Calculated properties

| Compound | Space group | System | Functional | Calculated electronic band gap [eV] | measured |
|---|---|---|---|---|---|
| Ba2 Co1 N1 Na1 | P4/mmm | - | HSE06 | 0.0 | - |
| CsReF6 | R-3 | - | r²SCAN | 0.0 | - |
| Al2 In3 N3 P2 | Cm | (010) surface plane, 3.6 Å film | HSEsol | 2.7 | - |
| NaCaClBr2 | Cmcm | - | r²SCAN | 5.0 | - |
| Cu1 Mg1 Sc1 Zn1 | F$\bar{4}$3m | (110) surface plane, 6.8 Å film | PBEsol | 0.0 | - |
| Cu2HfP2 | P-3m1 | - | HSE06 | 0.0 | - |
| Mo2 S1 Se2 Te1 | Cm | two-dimensional crystal, 1 layer | HSE06+D3 | 1.9 | - |
| Ca3Cu6As3SbP2 | P31m | - | r²SCAN | 0.0 | - |
| Ba2 Se1 Te1 | P4/mmm | - | HISS+SOC | 2.4 | - |
| magnesium hafnate | R$\bar{3}$ | - | HSE06 | 6.8 | - |
| La6CO5 | C2/m | (010) surface, 10.9 Å film | r²SCAN | 0.0 | - |
| In4 Pt1 Sr1 | Cmcm | (110) surface plane, 4.4 Å film | HSE06 | 0.0 | - |
| Ga4 Mg5 Zn1 | P4/mmm | (110) surface plane, 7.0 Å film | HSE06 | 0.0 | - |
| Ag2 Ga1 In1 Te4 | I$\bar{4}$2m | - | HISS | 0.9 | AgGa0.5In0.5Te2 (alloy, I-42d): band gap 1.12 eV (film, 295 K, optical absorption edge) |
| Nb5 Ta2 | R$\bar{3}$m | - | HSE06 | 0.0 | - |
| Au2 Ta3 | I4/mmm | (001) surface plane, 7.6 Å film | HSE06 | 0.0 | - |